{"formula": "wurtzite gallium monophosphide", "sg": "P63mc", "xc": "hybrid DFT (HSE06)", "theoretical minimum direct band gap [eV]": 2.217, "experiment": "GaP (P63mc): band gap 2.19 eV (nanostructure, film, 10 K, photoluminescence excitation)"}
{"formula": "sodium hexafluorotantalate", "sg": "Fm-3m", "xc": "DFT-PBEsol", "theoretical minimum direct band gap [eV]": 6.422}
{"formula": "TiRuTe", "sg": "F-43m", "case": "in the ZrRuTe lattice", "xc": "HSE12", "theoretical minimum direct band gap [eV]": 1.474}
{"formula": "Ga2PAs", "sg": "P3m1", "case": "shear strain of +2.25% between the [11-20] and [1-100] directions", "xc": "DFT-PBEsol", "theoretical minimum direct band gap [eV]": 0.672, "experiment": "GaP0.5As0.5 (alloy, F-43m): smallest direct gap 2.04 eV (polycrystal, 1e+17 carriers per cm³, 300 K, electroreflectance)"}
{"formula": "LiSr2AgAs2", "sg": "P-6m2", "case": "in the LiSr2AgP2 lattice", "xc": "HSEsol", "theoretical minimum direct band gap [eV]": 1.146}
{"formula": "zinc-blende GaSb", "sg": "F-43m", "case": "+0.8% biaxial strain in the (111) plane", "xc": "hybrid DFT (HSE06)", "theoretical minimum direct band gap [eV]": 0.661, "experiment": "unstrained GaSb (cubic, F-43m): band gap 0.7 eV (300 K)"}
{"formula": "Na2TlNbO4", "sg": "I-42m", "xc": "hybrid DFT (HSE06)", "theoretical minimum direct band gap [eV]": 4.733}
{"formula": "In2Al3As2Sb3", "sg": "Imm2", "xc": "M06", "theoretical minimum direct band gap [eV]": 1.539}
{"formula": "Al2PAs", "sg": "P-4m2", "case": "+2.4% uniaxial strain along [001]", "xc": "r²SCANh", "theoretical minimum direct band gap [eV]": 2.350}
{"formula": "SbN9", "sg": "R-3", "xc": "ωB97X", "theoretical minimum direct band gap [eV]": 8.145}
{"formula": "chalcopyrite silver indium ditelluride", "xc": "M11", "theoretical minimum direct band gap [eV]": 5.039, "experiment": "smallest direct gap 1.12 eV (300 K, absorption)"}
{"formula": "HfPtS3Se", "sg": "Cm", "xc": "HISS", "theoretical minimum direct band gap [eV]": 2.304}
{"formula": "Li7TaO6", "sg": "R3", "case": "+2.4% (0001) biaxial strain", "xc": "r²SCAN+rVV10+SOC", "theoretical minimum direct band gap [eV]": 5.084}
{"formula": "Ba2CN2BrI", "sg": "Cm", "case": "at 6 GPa", "xc": "hybrid DFT (HSE06)", "theoretical minimum direct band gap [eV]": 5.010}
{"formula": "Cs4H3F", "sg": "I4/mmm", "xc": "WC", "theoretical minimum direct band gap [eV]": 2.308}
{"formula": "BaYCuSe3", "sg": "Cmcm", "xc": "WC", "theoretical minimum direct band gap [eV]": 1.259}
{"formula": "RbLiTa2O6", "sg": "Pmm2", "case": "in the KLiTa2O6 lattice", "xc": "DFT (LDA)", "theoretical minimum direct band gap [eV]": 2.269}
{"formula": "zinc orthogermanate", "sg": "I-42m", "case": "in the Zn2SiO4 lattice", "xc": "mBJ", "theoretical minimum direct band gap [eV]": 4.453, "experiment": "unstrained Zn2GeO4 (willemite, R-3): band gap 4.6 eV"}
{"formula": "monoclinic Cu2SiS3", "xc": "r²SCAN+D3(BJ)", "theoretical minimum direct band gap [eV]": 1.614, "experiment": "band gap 2.56 eV (powder)"}
{"formula": "MgCdZnS3", "sg": "P1", "xc": "DD-r²SCANH", "theoretical minimum direct band gap [eV]": 4.011}
{"formula": "NaLa2TaO6", "sg": "P21/c", "case": "-1.6% biaxial strain in the (010) plane", "xc": "hybrid DFT (HSE06)", "theoretical minimum direct band gap [eV]": 5.854, "elastic strain energy [meV/atom]": 3.786, "avg. in-plane stress (+ = tension) [GPa]": -2.801}
{"formula": "CdHg3S3Te", "sg": "Pmn21", "xc": "HSEsol", "theoretical minimum direct band gap [eV]": 0.637}
{"formula": "cubic dicalcium stannide", "case": "+1% strain applied along the [001] axis", "xc": "BLYP+D3", "theoretical minimum direct band gap [eV]": 1.252, "experiment": "unstrained Ca2Sn (PbCl2 type, Pnma): band gap 0.9 eV"}
{"formula": "Hg4Zn2S3Se3", "sg": "P3m1", "xc": "revPBE0", "theoretical minimum direct band gap [eV]": 1.127}